Simulation summary

CaRuIrSi2 in I-4m2 was studied in DFT-r2SCAN, where its cell volume per atom equals 17 Å3/atom.
Within r2SCAN+rVV10, Cl6 Li1 Rb2 Tl1 in Fm-3m is found to have a ρ_calc of 3.74 g/cm3, a signed distance to the hull of all other phases (positive above) of 4 meV per atom and a cohesive energy Ec of 3.12 eV per atom.
Heusler CuAuZn2 in Fm-3m was studied in DFT-PBE, where its cell volume per atom equals 15 Å3/atom. When CuAuZn2 (Fm-3m) is measured, the volume is 14.38 Å³/atom (diffraction).
Within HSE06, with the vacuum from r2SCAN+rVV10, the (010) surface of TlPb2O2Br in Cmcm is found to have a HSE06 ionization potential of 4.97 eV and an electron affinity χ of the lowest-energy surface calculated with HSE06 of 2.09 eV.
FrGaF4 in P4/nmm was studied in DFT-r2SCAN, where its cell volume per atom equals 17 Å3/atom.
Ba1 Ca1 Pt3 Sr1 in Cmcm was studied in r2SCAN+rVV10, where its heat of formation equals -0.8 eV per atom.
Within DFT-PBEsol, BaAuSi in P213 is found to have a heat of formation of -0.7 eV per atom.
The (103) surface of SrAu2Ge2 in I4/mmm was studied in DFT-PBE, where its surface energy σ equals 0.5 J/m^2.
Lu1 Sb1 Th1 in I4/mmm was studied in r2SCAN+rVV10, where its cell volume per atom equals 28 Å3/atom.
Within DFT-PBE, As1 Ni2 Zr1 in Fm-3m is found to have a cell volume per atom of 14 Å3/atom.
Within DFT-r2SCAN, B2 Co1 W2 in Immm is found to have a heat of formation of -0.4 eV per atom.
Ba1 In2 O4 in P2/c was studied in DFT-r2SCAN, where its cell volume per atom equals 17 Å3/atom. As measured, Ba1 In2 O4 (P21/c) has a volume of 14.68 Å³/atom (diffraction).
Within DFT-r2SCAN, As1 Ca2 Cu1 F2 in P63/mmc is found to have a ρ_calc of 4.16 g/cm3, a signed distance to the hull of all other phases (positive above) of 91 meV per atom and a cohesive energy Ec of 4.62 eV per atom.
Within DFT-r2SCAN, Ni1 Si1 Y1 in P4/nmm is found to have a calculated bandgap energy of 0.0 eV.
Within r2SCAN energies of spin-polarised determinants, the NV defect in diamond (charge state −1, back Ge) with strain components (−0.5, −0.5, −0.5) in percent is found to have an energy of the spin-zero state above the triplet of 0.21 eV.
Within r2SCAN+rVV10, LaTaO2F4 in P21/m is found to have a magnetization M of 0.0 μ_B/atom.
Within r2SCAN+rVV10, Cl1 La1 Te1 in Pmmn is found to have a heat of formation of -2.2 eV per atom.
Ge1 La3(100) surface in Pm-3m was studied in DFT-PBE, where its surface energy σ equals 0.7 J/m^2.
the (Me2N)3SiH precursor at 200 °C was studied in PBE-D3, where its ETS(oxide) equals 0.16 eV, its reaction energy (oxide surface) equals -0.71 eV, its base-10 logarithm of the exposure in Pa·s needed to coat the hole equals 4.85 and its decimal logarithm of the fractional coverage on the more slowly coated surface equals -5.25.
As2 K1 Ni2 in C2/m was studied in DFT-r2SCAN, where its ρ_calc equals 4.96 g/cm3, its cohesive energy Ec equals 3.64 eV per atom and its Fermi-level density of states equals 0.325 per eV per atom.
Within r2SCAN+rVV10, HfTaSe4 in C2/m is found to have a cell volume per atom of 23 Å3/atom.
Within DFT-PBE, In3 Pt1 in Cmce is found to have a heat of formation of -0.3 eV per atom.
Ag1 Mg1 Ni2 Y3 in Pmmn was studied in DFT-r2SCAN, where its heat of formation equals -0.3 eV per atom.
Within DFT-r2SCAN, Al2 Pd5 Y1 in I4/mmm is found to have a ρ_calc of 8.92 g/cm3, a signed distance to the hull of all other phases (positive above) of -36 meV per atom, a cohesive energy Ec of 4.93 eV per atom and a Fermi-level density of states of 0.24 per eV per atom.